Calculations on tetragonal Ca2HfS4 [I4/mmm] with DFT (PBEsol) yield a volume of 23.8 Å³ per atom.
With r2SCAN+SOC, we obtain for tetragonal Au3In [P4/mmm] a volume of 18.8 Å³ per atom. When Au3In (Pmmn) is measured, the volume is 17.98 Å³/atom (diffraction).